DFT results

We ran PBEsol+U on a Zn2MgS2Te(100) slab [Imm2, #44] (10.0 Å thick film) and found that its calculated smallest direct gap is 1.698 eV.
When Mg incorporated on the In sublattice in Pd2ZnIn intermetallic [P4/mmm, #123] (substituted fraction x = 1/8) is calculated with r2SCAN+D3(BJ), the density of states within about 0.4 eV of the Fermi level is 0.358 states/eV per atom.
When a neutral Sr vacancy in Sr2Au3ZnGa4 intermetallic [P-4m2, #115] (cell size N_atoms = 40) is calculated with r2SCAN meta-GGA, the mean outward shift of the defect site's first shell of neighbours is -0.042 Å and the largest shift of a host atom is 0.203 Å.
We ran DFT (PBEsol) on the (101) surface of Mg4ZnIn5 intermetallic [P4/mmm, #123] (9.4 Å thick film) and found that its density of states within about 0.2 eV of the Fermi level is 0.386 states/eV per atom.
We ran DFT (PBEsol) on Zr3Fe2Rh [P4/mmm] and found that its formation energy is -0.42 eV/atom.
When a Sc2SbS(11-20) slab [R3m, #160] (9.3 Å thick film) is calculated with DFT-LDA (remark: doubtful: it includes the strain energy of another functional's geometry), the surface energy is 1.14 J/m2.
When a two-dimensional structure of ilmenite TiSnO3 (2-layer-thick film) is calculated with GW (G0W0@PBEsol), the calculated band gap is 3.28 eV. Experiment gives bulk TiSnO3 (R-3) a band gap of 1.82 eV (powder, diffuse reflectance).
When the (11-20) surface of BaPdZn2 intermetallic [R3m, #160] (4.4 Å thick film) is calculated with r2SCAN meta-GGA, the surface energy is 0.75 J/m2.
When Os4SiGe3 [R3] is calculated with GW (G0W0@PBEsol), the median energy of the optical transitions is 3.376 eV.
When a neutral Nb antisite on the As site (next to 6 Nb) in Nb7TaAs3P5 [C2, #5] (cell size N_atoms = 32) is calculated with r2SCAN meta-GGA, the mean outward shift of the defect site's first shell of neighbours is 0.079 Å and the largest shift of a host atom is 0.248 Å.
When Cd incorporated on the Cr sublattice in manganese chromium fluoride (MnCrF5) [C2/c, #15] (25% Cd-doped) is calculated with HLE17, the calculated widest gap near the Fermi level is 1.396 eV and the calculated gap between filled and empty levels is 0.000 eV.
When Ti incorporated on the vanadium sublattice (7-fold site) in nickel vanadium oxide (NiV2O6) [Amm2, #38] (substituted fraction x = 1/8) is calculated with HSE06 hybrid DFT, the calculated widest gap near the Fermi level is 1.654 eV, the calculated gap between filled and empty levels is 0.084 eV, the net spin moment of the cell is 6.999 μB and the largest spin moment on one atom is 1.704 μB.
We ran DFT (PBEsol) on the (010) surface of yttrium niobium oxide (YNb2O6) [C2/m, #12] (5.7 Å thick film) and found that its surface energy is 0.94 J/m2.
When the (10-10) surface of CsK2At3 [P-3m1] (18.1 Å film) is calculated with r2SCAN meta-GGA, the calculated smallest direct gap is 2.718 eV.
When the (110) surface of ScTiNi2 intermetallic [P4/mmm, #123] (4.3 Å thick film) is calculated with DFT (PBEsol), the work function is 3.61 eV.
When HfZrMoO6 [P1] is calculated with revM11, the largest spin moment on one atom is 1.757 μB.
When a neutral Cs vacancy (8-fold site) in cesium silver fluoride (Cs3AgF4) [Immm, #71] (cell size N_atoms = 32) is calculated with RS-DDH, the calculated widest gap near the Fermi level is 3.551 eV, the calculated gap between filled and empty levels is 0.517 eV, the net spin moment of the cell is 1 μB and the largest spin moment on one atom is 0.316 μB.
When Al3Ga2NP4 [P1] is calculated with MACE-MPA-0+D3(BJ) (machine-learned potential), the shear modulus (Hill average) is 46.96 GPa, the Young's modulus (Hill average) is 122.8 GPa, the highest zone-centre vibration of the computed cell is 544.0 cm⁻¹, the energy of mixing from Al5NP4 and Ga5NP4 in the I-4 structure is -19.62 meV/atom, the Poisson's ratio (Hill average) is 0.307 and the Vickers hardness (empirical estimate) is 7.091 GPa.
We ran HSE06 hybrid DFT on a neutral In vacancy (5-fold site) in cadmium indium oxide (Cd2In2O5) [R3m, #160] (cell size N_atoms = 36) (remark: doubtful: the k-mesh, or the interpolation on it, may be too coarse) and found that its calculated gap between filled and empty levels is 0.074 eV.
When the (11-20) surface of chromium zinc carbide (Cr2ZnC) [R-3m, #166] (5.6 Å thick film) is calculated with DFT (PBEsol), the net magnetic moment is 0.49 μB/atom.
When N incorporated on the Se sublattice (site 2 of 2) in Mo4SSe2Te5 [Cm, #8] (substituted fraction x = 1/4) is calculated with rVV10 (remark: doubtful), the net spin moment of the cell is 0.117 μB and the largest spin moment on one atom is 0.020 μB.
We ran HISS on the (11-20) surface of barium thorium antimonide (BaThSb2) [R-3m, #166] (11.5 Å thick film) and found that its calculated band gap is 0.40 eV.
When a neutral Ta vacancy in TaPd9Ga2 intermetallic [P4/mmm, #123] (48-atom supercell, elemental reference states) is calculated with r2SCAN+SOC (remark: doubtful: it includes the strain energy of another functional's geometry), the formation energy is 3.32 eV.
When SnZrSSe3 [Pmn21, #31] is calculated with DFT-LDA (remark: doubtful: it includes the strain energy of another functional's geometry), the formation energy is -0.90 eV/atom.
We ran r2SCAN+D4 on Se incorporated on the B sublattice in wurtzite BN (substituted fraction x = 1/24) (remark: doubtful: it includes the strain energy of another functional's geometry) and found that its substitution energy is 14.93 eV.
When chalcopyrite InAgSe2 [I-42d, #122] is calculated with SCAN (remark: doubtful: it includes the strain energy of another functional's geometry), the formation energy is -0.48 eV/atom. In experiments on it, the formation enthalpy is -241.8 kJ/mol.
When a neutral O interstitial in CaMg14Zr intermetallic [P4/mmm, #123] (cell size N_atoms = 32) is calculated with r2SCAN-L, the density of states within about 0.4 eV of the Fermi level is 0.553 states/eV per atom.
When S incorporated on the Br sublattice in KHBr2 [I4/mcm, #140] (substituted fraction x = 1/16) is calculated with r2SCAN meta-GGA, the substitution energy is 2.25 eV.
When Ga2In2S3Se [Cm, #8] is calculated with rev-vdW-DF2, the lowest optical phonon at the zone centre (negative if imaginary) is 49.57 cm⁻¹.
We ran vdW-DF-C09 on the (001) surface of Ti2Rh [I4/mmm] (14.5 Å film) and found that its density of states within about 0.2 eV of the Fermi level is 1.227 states/eV per atom.
We ran GAM on a neutral B interstitial in Ti11Sb5 [C2] (32-atom cell, Sb-rich) (remark: doubtful: it includes the strain energy of another functional's geometry) and found that its formation energy is 1.87 eV.
When a neutral Sc vacancy in LaY2ScIn4 intermetallic [R-3m, #166] (32-atom supercell, elemental reference states) is calculated with PET-OMAD-S (machine-learned potential), the formation energy is 1.47 eV.